Calculated properties

[r2SCAN] V3CP (Cmcm): cell volume per atom = 11.2 Å³ per atom
[r2SCAN + SOC] ZnCu2SiSe3S (Cm) (remark: The undoped crystal's own electrons and holes change the coefficient by 10 μV/K or more up to 10¹⁸ per cm³ at 900 K, and the second set's often at heavier doping and lower temperature too. Those values hang on the gap, and on giving electrons and holes the same relaxation time. r2SCAN usually makes a gap too narrow. HSE06 gives these bands a gap of 1.75 eV): number density of carriers of each sign without doping at 600 K = 1.7e+15 per cm³, number density of carriers of each sign without doping at 900 K = 1e+17 per cm³
[r2SCAN] Cu3PO4 (P-3m1): maximum polar-mode LO frequency ωLO = 1084 cm-1
[r2SCAN] GaY5Se4 (I4/m): Drude plasma frequency = 3.8 eV, root mean square electron velocity on the Fermi surface = 0.66 ×10⁶ m/s, spin-summed Fermi-level DOS = 0.31 per eV per atom, λep = 0.29, transport e-ph coupling strength (λtr) = 0.35, λtr-weighted median phonon energy = 16 meV
[r2SCAN+U] V2CaO5 (Pmmn), XPS O 1s signal: VBM-referenced binding energy (BE) = 529.82 eV
[r2SCAN+rVV10] ordered Sc2Te2.5S0.5 (C2/m), T = 300 K: median phonon mean free path for heat conduction = 27 nm, v_median of heat-carrying phonons = 1.8 km s⁻¹, median τ of heat-carrying phonons = 15 ps
[r2SCAN] Sr3ScB3O9 (R-3), T = 300 K: intragranular κ_lat along the a axis (grain size 100 nm) = 1.5 W/mK, lattice thermal conductivity along the b axis within a single 100 nm grain = 1.5 W/mK, c-axis lattice thermal conductivity of a single 100 nm grain = 2.0 W/mK
[r2SCAN] NbInBa4O8 (Cmmm): F_vib(50 K) = 48 meV/atom, F_vib(100 K) = 45 meV/atom, F_vib(200 K) = 30 meV/atom, F_vib(298 K) = 6 meV/atom, F_vib(600 K) = -107 meV/atom, F_vib(1000 K) = -315 meV/atom
[r2SCAN and r2SCAN+rVV10] In4Ba5Te4S7 (Imm2): ε∞ = 5.89, ε_ion = 5.86, optical refractive index = 2.43, double refraction = 0.205, below-gap reflectance = 0.173, electronic contribution to the polarizability = 93.5 Å³ per formula unit
[r2SCAN + SOC] BaTe2O6 (Cmcm), electrons: Seebeck coefficient S at T = 300 K and doping concentration 1e+18 cm⁻³ = -517 μV K⁻¹, Seebeck coefficient S at T = 300 K and doping concentration 1e+19 cm⁻³ = -320 μV K⁻¹, Seebeck coefficient S at T = 300 K and doping concentration 1e+20 cm⁻³ = -141 μV K⁻¹, Seebeck coefficient S at T = 300 K and doping concentration 1e+21 cm⁻³ = -38 μV K⁻¹
[r2SCAN and HSE06] cupric iodate (P21): longitudinal piezoelectric e constant maximised over direction = 1.35 C/m2, longitudinal d_max = 45.6 pC/N, highest shear-mode piezoelectric charge coefficient = 40.8 pC/N, magnitude of the piezoelectric charge constant under hydrostatic pressure = 37.0 pC/N, largest longitudinal piezoelectric voltage constant = 438 mV m/N, highest thickness coupling coefficient k_t² = 42.1 %
[HSE06 + SOC] AuSrBaN (Cmcm), conduction electrons: Seebeck coefficient S at T = 900 K and doping concentration 1e+18 cm⁻³ = 31 μV K⁻¹, Seebeck coefficient S at T = 900 K and doping concentration 1e+19 cm⁻³ = 6 μV K⁻¹, Seebeck coefficient S at T = 900 K and doping concentration 1e+20 cm⁻³ = -138 μV K⁻¹, Seebeck coefficient S at T = 900 K and doping concentration 1e+21 cm⁻³ = -62 μV K⁻¹
[r2SCAN] iodine(V) oxide (P21/c): ΔE_hull = 0.0 meV/atom, cohesive energy Ec = 2.61 eV/atom, density ρ = 5.04 g cm⁻³, energy of formation including the spin-orbit interaction = -0.203 eV/atom [experiment: density 4.98 g/cm³ (298 K), formation enthalpy -158.1 kJ/mol]
[HSE06] MoRh2Ba3O9 (P63/mmc): ε∞ = 6.06, optical refractive index = 2.46, double refraction = 0.152, below-gap reflectance = 0.178, electronic contribution to the polarizability = 30.4 Å³ per formula unit
[r2SCAN] Ce2N2Se (P-3m1): cell volume per atom = 18.7 Å³ per atom
[r2SCAN+rVV10] RhTeCl (C2/m), T = 300 K: κ-weighted median phonon group velocity for transport along the least conductive direction = 0.75 km s⁻¹, τ_median of heat carriers along the axis of smallest κ = 30 ps